compound; space group; system; theory; remark; volume [Å³/atom]; experimental value
aluminum telluride; I4_1md, No. 109; +1.2% strain applied along the [110] axis; CHGNet 0.3.0+D3(BJ) (machine-learned potential); -; 31.8; -
NiF3; R-3; -; vdW-DF2; -; 11.4; -
NpNi2Si2; I4/mmm, No. 139; -; LDA; -; 14.0; -
Bi2Sb2S3Te3; P2/m, No. 10; -; rev-vdW-DF2; -; 29.7; -
CsScSe2; Immm, No. 71; at 8 GPa; MACE-MPA-0 (machine-learned potential); -; 29.0; -
Mg4PdAg2; R-3m; -; BEEF-vdW; -; 20.1; -
SrAg2SeTe; P3m1, No. 156; -1.5% isotropic strain within the (10-10) plane; PET-OMAD-S (machine-learned potential); -; 25.5; -
L12 TiPt3; -; -; PBEsol; -; 14.8; volume 14.80 Å³/atom (diffraction)
Co4Al3Si; P4/mmm, No. 123; at 2.5 GPa; HSE06; -; 10.9; -
Cs2TiWN4; I-4, No. 82; -; HSE06; -; 20.2; -
CsTlIn2ICl3; Pm; -; PBEsol; -; 36.2; -
La8W2Te4SeS; C2/m; -; PET-OMat-S (machine-learned potential); -; 31.8; -
VNbO4; P-4m2, No. 115; -; PBEsol; -; 9.8; -
C12H8AgN5Te3; C2; -; rVV10; doubtful: the cell isn't fully relaxed; 14.5; -
Hg2Mg6S7Se; P3m1, No. 156; -; PBEsol; -; 23.7; -
W5Mo7; P2/m; +2% biaxial strain in the (001) plane; r2SCAN; -; 16.2; -
CaTiIrAl; F-43m; -; LDA; -; 16.0; -
T′-La2CuO4; I4/mmm; -; HSE06; -; 14.3; La2CuO4 (Cmce): volume 13.63 Å³/atom (diffraction)
RuCu4Ag4; I4/mmm; -; HSE06; -; 15.0; -
Ni2Ag2Cu3Al3; Cm, No. 8; at 6 GPa; r2SCAN; -; 13.3; -
strontium hexafluoroplumbate; R-3, No. 148; -; optPBE-vdW; -; 14.2; SrPbF6 (P42/mmc): volume 15.20 Å³/atom (diffraction)
ordered Si0.5Sn0.5; P6_3/mmc, No. 194; -; r2SCAN; -; 22.5; -
Au4In3Sb; I4/mmm, No. 139; -; PET-OMat-S (machine-learned potential); -; 23.8; -
Zr2CrMnCo2; Cmcm, No. 63; -3% isotropic strain within the (100) plane; PBEsol; -; 13.3; -